With DFT-LDA, we obtain for TeAt (No. 2) (remark: doubtful: this method may have relaxed the cell to another structure than the given one; without LO-TO splitting) a highest zone-center phonon frequency of 149 cm⁻¹.
With r2SCAN+D3(BJ), we obtain for V2ZnO6 (No. 38) (at p = 4 GPa) (remark: without LO-TO splitting) a highest zone-center phonon frequency of 1079 cm⁻¹. When V2ZnO6 (C2/m) at ambient pressure is measured, the highest zone-centre phonon is 914 cm⁻¹ (powder, Raman).
With GGA-PBEsol, we obtain for Ca4Al6O13 (I-43m) (remark: without LO-TO splitting) a highest zone-center phonon frequency of 840 cm⁻¹.
Calculations on Pb2AgYS4 (No. 10) with r²SCAN (remark: without LO-TO splitting) yield a highest zone-center phonon frequency of 283 cm⁻¹.